crystal, symmetry, system, method, remark, result, expt.
CaYbNi4, F-43m, -, r2SCAN+rVV10, -, net magnetic moment 0.17 μB per atom, -
rhombohedral SrGeF6, R-3m, -, an estimate of Eu²⁺'s light (r2SCAN+U ΔSCF and a learned potential's force constants), -, estimated width of Eu²⁺'s emission band at 300 K 193 meV, -
orthorhombic Sm2Pr2O4Se3, Amm2, -, hybrid DFT (HSE06), 4f moments left out, net magnetic moment 0.00 μB per atom, -
tetragonal Zn5Co4Ge3, P4mm, -, DFT (r2SCAN), the magnetic order is undecided, net magnetic moment 0.00 μB per atom, -
tetragonal Pb2Mg2Ba, I4/mmm, -, DFT (r2SCAN), -, volume 31.1 Å³ per atom, Pb2Mg2Ba (P4/nmm): volume = 30.27 Å³/atom (diffraction)
Th2As3Se, P4/nmm, -, DFT (r2SCAN), -, formation energy -1.44 eV per atom, -
hexagonal InSc2TlS4, P-6m2, -, r2SCAN+rVV10, -, density 4.93 g/cm³; energy above competing phases 36 meV/atom; cohesive energy 4.76 eV/atom, -
tetragonal Ca4NaHO4, I4/m, -, r2SCAN+rVV10, -, formation energy -2.63 eV per atom, -
Ga-doped Ge (10^20.29 cm⁻³) grown at 550 °C, -, -, "HSE (25% exact exchange in Si, 33% in Ge) defect energies with mass action", an upper limit, log10 of the compensating charge per cm³ 12, -
"CuGaO2, doped with 10^20.2 cm⁻³ Mg, grown at 1100 °C with anion share 0.6 and copper share 1", -, -, our DFT code (r2SCAN), -, log10 of the holes per cm³ 20.18; log10 of the compensating charge per cm³ 15.64; supersaturation -0.756 eV, -
orthorhombic PrBS3, Pna2_1, -, DFT (r2SCAN), 4f moments left out, net magnetic moment 0.00 μB per atom, -
rhombohedral Ga20Sc3Lu9O48, R32, -, DFT (r2SCAN), -, net magnetic moment 0.00 μB per atom, -
"diamond (C), doped with 10^20.38 cm⁻³ B, grown at 1700 °C", -, -, "HSE (25% exact exchange, 33% in cubic BN) defect energies in mass action", -, log10 of the holes per cm³ 19.82; supersaturation 0.520 eV, -
monoclinic TaS2Cl2, C2/m, -, r2SCAN+rVV10, -, formation energy -1.23 eV per atom, -
trigonal CdSb2O6, P-31m, -, r2SCAN+rVV10, -, net magnetic moment 0.00 μB per atom, -
hexagonal CuLaO2, P6_3/mmc, -, DFT (r2SCAN), -, density 5.38 g/cm³; energy above competing phases 19 meV/atom; cohesive energy 5.87 eV/atom, -
"InP: InP with 2 N added, and 2 In and 1 P removed, structure 324a20", -, -, our DFT code (PBEsol), -, energy from the start -1.99 eV, -
K2HfCl6, I4/m, -, r2SCAN+rVV10, -, volume 26.8 Å³ per atom, -
trigonal Ti4Ge2N3, P-3m1, -, DFT (r2SCAN), -, formation energy -1.36 eV per atom, -
hexagonal Mg2Sc, P6_3/mmc, -, DFT (r2SCAN), -, net magnetic moment 0.17 μB per atom, -
CaIrP, Pnma, -, DFT (r2SCAN), -, net magnetic moment 0.00 μB per atom, -
rock-salt CeC, -, -, r2SCAN+rVV10, -, formation energy -0.20 eV per atom, -
"WSe2: monolayer WSe2 with 2 Nb added, and 1 Se and 2 W removed, structure 13115a", -, -, our DFT code (PBEsol), -, energy from the start -0.06 eV, -
hexagonal Ir3HfB4, P6_3/m, pH: 7, "a Pourbaix diagram (r2SCAN, with tabulated energies of ions and oxides)", -, "driving force to decompose in water at pH 7 and 0 V 1.75 eV per atom; share of its atoms other than O and H that dissolve or leave as gas at pH 7 and 0 V 50 %; volume of the solids with oxygen that it turns into at pH 7 and 0 V, over its own 0.4", -
F–Si(O)–O–Si–CH3 dimer under +0.5% strain, -, -, r2SCAN ΔSCF with a full core hole, -, O 1s shift -0.53 eV; Si 2p shift of the right atom 1.09 eV, -
"Sr in 400 nm of Ga19In17N36, doped to 1e17 cm⁻³", -, -, "HSE06 with charge correction, band edges from PBE+U corrected to HSE06", -, level above the valence edge 0.7970 eV, -
"Si: silicon with 1 C, 1 O and 2 Si added, structure 4327b4", -, -, our DFT code (PBEsol), -, energy from the start 0.39 eV, -
Rb2Yb5Si12, P-4m2, no spin, r2SCAN+rVV10, -, formation energy -0.45 eV per atom, -
tetragonal HfGeTe, P4/nmm, (001) slab, DFT (r2SCAN), "on (001), nearest to Hf and Te", barrier to splitting gaseous H2 in r2SCAN 1.94 eV; transition-state energy for splitting H2 in r2SCAN 1.94 eV, -
Ag deposited on Pd(100) at 290 K and 0.5 ML/s, -, -, VASP (PBE), -, terrace barrier 0.474 eV; descent barrier 0.469 eV; log10 of the islands per cm² 12.78; seed left bare at 1 ML 19.7 %; atoms swapped into the seed 0.0 %, -
cubic Pb2Pd, Fm-3m, -, r2SCAN+rVV10, -, formation energy -0.19 eV per atom, -
Al3GaAs3Sb with a thickness of 1 µm and a doping concentration of 1 × 10¹⁵ cm⁻³, -, -, DFT-PBEsol, -, energy above the binaries 54.0 meV per atom, -